DFT results

When NiAs-type manganese monoantimonide in No. 194 (spins alternating (10-10) planes) is calculated with DFT (PBEsol), the DOS near E_F (about ±0.4 eV) is 0.748 states/eV per atom and the max. atomic spin moment m_s is 3.076 μ_B. Experimentally, MnSb (P63/mmc) has an ordered moment of 3.3 μB (powder, for Mn, 293 K, form factor extrapolated to H = 0, neutron diffraction).
We ran optB86b-vdW on MgY2NiCd in No. 65 and found that its V/N is 23 Å3/atom.
When copper zinc tin sulfide in No. 121 is calculated with DFT (PBE), the V/N is 20 Å3/atom. In the lab, Cu2ZnSnS4 (I-4) shows a volume of 20.02 Å³/atom (293 K, diffraction).
We ran DFT (PBE) on SnGe2O6 in No. 5 (-1.2% biaxial strain in the (001) plane) and found that its ΔE vs. the undeformed cell is 1.049 meV/atom and its average of the two in-plane principal stresses (tension taken as positive) is -0.617 GPa.
When CuGe2ZrO5 in P3m1 is calculated with rev-vdW-DF2, the formation energy per atom is -1.7 eV per atom.
When V9Co3InGa3 in No. 6 is calculated with DFT (PBE), the V/N is 13 Å3/atom.
When BiTiO3 in P4mm is calculated with PBE+U, the DOS near E_F (about ±0.2 eV) is 0.503 states/eV per atom.
When Ca4BiAs in No. 107 (at 0.5 GPa) is calculated with DFT (PBEsol), the frequency of the lowest Γ-point optical mode (negative values denote imaginary frequencies) is 71.29 cm⁻¹.
When MgPbSSe in No. 160 is calculated with PBE0, the calculated direct band gap is 2.362 eV.
We ran DFT-LDA on diamond cubic Si in Fd-3m and found that its isotropic shear modulus μ (Hill approximation) is 62.92 GPa, its Hill Young's modulus E_H is 154.9 GPa, its elastic constant C11 is 159.8 GPa, its elastic constant C12 is 63.91 GPa and its elastic constant C44 is 75.49 GPa. In experiments on it, the shear modulus is 64.5 GPa, the Young's modulus is 170 GPa (single crystal, LSI chip), the C11 is 167.4 GPa (single crystal, 298 K), the C12 is 63.9 GPa (cubic, single crystal, 298 K) and the C44 is 79.56 GPa (cubic, single crystal).
We ran HSE06@PBE on silver(I) tellurite in No. 12 (-1% uniaxial strain along [100]) and found that its calculated energy band gap is 2.5 eV.
When SnSi7C8 in Pm is calculated with SevenNet-0 (machine-learned potential), the V/N is 11 Å3/atom.
When YRu2P2 in No. 139 (+2% uniaxial strain along [001]) is calculated with DFT (PBEsol), the V/N is 15 Å3/atom.
When InSc4N5 in R3m is calculated with SevenNet-0 (machine-learned potential), the elastic constant C44 is 39.73 GPa, the Poisson's ratio (Voigt–Reuss–Hill average) is 0.350, the polycrystalline longitudinal sound velocity is 7.098 km s⁻¹, the transverse elastic wave velocity in the polycrystal is 3.409 km s⁻¹ and the θ_D from the mean sound velocity is 463.2 K.
We ran revPBE on LaAgO3 in No. 221 and found that its formation energy per atom is -1.4 eV per atom.
When TiVSi4 in No. 22 (-3.6% biaxial strain in the (100) plane) is calculated with DFT (PBE), the DOS near E_F (about ±0.2 eV) is 0.281 states/eV per atom, the ΔE vs. the undeformed cell is 47.60 meV/atom and the average of the two in-plane principal stresses (tension taken as positive) is -16.83 GPa.
When MnFeCoPd in No. 99 is calculated with DFT (PBEsol), the magnetic moment per atom is 0.0 μB per atom.
When Cd3SeTe2 in No. 8 (Cm order with 44% unlike pairs) is calculated with PBE0 (remark: doubtful: it includes the strain energy of another functional's geometry), the relative energy taking the Cm atomic ordering with 39% unlike-species pairs as zero is 3.159 meV/atom.
When AlBN2 in No. 25 is calculated with DFT-LDA, the hole eff. mass (directional harmonic avg.) is 1.679 m_e.
When hcp aluminium in No. 194 is calculated with DFT (PBE), the DOS near E_F (about ±0.2 eV) is 0.427 states/eV per atom, the Fermi velocity averaged over the Fermi surface is 14.67 10⁵ m/s, the isotropic shear modulus μ (Hill approximation) is 18.03 GPa, the Hill Young's modulus E_H is 50.09 GPa, the elastic constant C11 is 118.7 GPa and the elastic constant C12 is 60.71 GPa. As measured, Al (Fm-3m) has a shear modulus of 26 GPa (bulk). As measured, Al (fcc, Fm-3m) has a Young's modulus of 72 GPa (293 K).
When hexagonal cadmium(II) telluride is calculated with PET-OMat-S+D3(BJ) (machine-learned potential) (remark: without LO-TO splitting), the highest Γ-point phonon frequency is 148 cm⁻¹. In the lab, CdTe (F-43m) shows a highest zone-centre phonon of 141 cm⁻¹ (Raman scattering).
We ran DFT (PBEsol) on A15 Zr3Sn in Pm-3n and found that its frequency of the lowest Γ-point optical mode (negative values denote imaginary frequencies) is 90.80 cm⁻¹.
We ran MACE-MPA-0 (machine-learned potential) on ScIrPd in Imma and found that its isotropic shear modulus μ (Hill approximation) is 48.59 GPa, its Hill Young's modulus E_H is 132.1 GPa, its Poisson's ratio (Voigt–Reuss–Hill average) is 0.359, its polycrystalline longitudinal sound velocity is 4.478 km s⁻¹, its transverse elastic wave velocity in the polycrystal is 2.099 km s⁻¹ and its θ_D from the mean sound velocity is 272.3 K.
We ran DFT (PBEsol) on altaite (lead(II) telluride) and found that its unit-cell parameter a is 6.444 Å, its mass per unit volume is 8.312 g/cm³ and its average distance from each atom to its closest neighbor is 3.222 Å. In experiments on it, a = 6.462 Å (rocksalt, 300 K) and the density is 8.2 g/cm³ (rock salt, 300 K).
We ran PBE+D3(BJ) on CdZrO2Br2 in No. 99 and found that its V/N is 19 Å3/atom.
We ran PBE+U on SrCuOS in No. 63 and found that its DOS near E_F (about ±0.2 eV) is 0.178 states/eV per atom.
When La2LuInO6 in No. 146 is calculated with DFT (PBE), the calculated energy band gap is 3.2 eV.
When SnGe7 in No. 25 is calculated with r2SCAN meta-GGA, the V/N is 24 Å3/atom.
We ran DFT (PBEsol) on AuCuSn2 in No. 164 (-1.5% uniaxial strain along [0001]) (remark: doubtful) and found that its ΔE vs. the undeformed cell is 2.364 meV/atom.
When a nanosheet of W2Mo2S5Se3 is calculated with HSE06@PBE (remark: doubtful), the EA is 3.3 eV.
When Ga3Al2As4Bi in No. 160 is calculated with PET-OMat-S (machine-learned potential), the isotropic shear modulus μ (Hill approximation) is 30.00 GPa, the Hill Young's modulus E_H is 76.14 GPa, the elastic constant C11 is 101.0 GPa, the elastic constant C12 is 33.53 GPa, the elastic constant C13 is 29.50 GPa and the elastic constant C33 is 107.6 GPa.
We ran r2SCAN meta-GGA on Mg2GeSiO6 in R3 (+1% biaxial strain in the (0001) plane) and found that its calculated energy band gap is 5.1 eV.